Simulation summary

Sc2C [P-3m1]
functional: r2SCAN
volume: 18.1 Å³ per atom

tetragonal Rh1 Sn1 Ta4 [I422, no. 97]
functional: HSE12s
volume: 18.1 Å³ per atom

trigonal Al2 As5 In4 Sb1 [P3m1, no. 156]
functional: PET-OMat-S+D3(BJ) (machine-learned potential)
volume: 27.5 Å³ per atom

rhombohedral Al7 As2 Bi3 Sb2 [R3m, no. 160]
functional: PET-MAD-S 1.6 (machine-learned potential)
volume: 28.7 Å³ per atom

Ta2MnFeIr2Al2 [P-4m2]
functional: PBEsol
volume: 13.9 Å³ per atom

tetragonal Cu3 Fe1 Ni2 Pd2 [P4mm, no. 99]
functional: PBEsol
volume: 12.0 Å³ per atom

LaCe2Fe3Ge9 [Fmm2], +1% biaxial strain in the (001) plane
functional: PET-OMat-S (machine-learned potential)
volume: 18.8 Å³ per atom

orthorhombic C₂H₃P [Cmc2₁, no. 36]
functional: HSE06+D3
remark: doubtful: two programs disagree under rVV10
volume: 14.4 Å³ per atom

rhombohedral C4 N1 V5 [R3̄m, no. 166]
functional: HSE06
volume: 8.6 Å³ per atom

monoclinic C₂₄H₂₈N₂O₄ [C2/c, no. 15], at 1 GPa
functional: r²SCAN+D3(BJ)
volume: 8.4 Å³ per atom
experiment: C24H28N2O4 (C2/c) at ambient pressure: volume = 9.47 Å³/atom (173 K, diffraction)

cubic GeTe [Fm-3m], at 2 GPa
functional: PBEsol
volume: 25.0 Å³ per atom
experiment: GeTe (Fm-3m) at ambient pressure: volume = 26.81 Å³/atom (diffraction)

Ni5Cu7 [Cmmm]
functional: EAM (force field)
volume: 11.4 Å³ per atom

tetragonal Cl1 F1 Rb1 [I4/mmm, no. 139]
functional: TM
volume: 24.0 Å³ per atom

Bi2Ir2O7 [Fd-3m], +1.5% biaxial strain in the (111) plane
functional: PBEsol
volume: 12.7 Å³ per atom

LaCuAg3Si2 [Amm2]
functional: PBEsol
volume: 17.6 Å³ per atom

orthorhombic As1 C1 W3 [Cmcm, no. 63]
functional: N12
volume: 13.3 Å³ per atom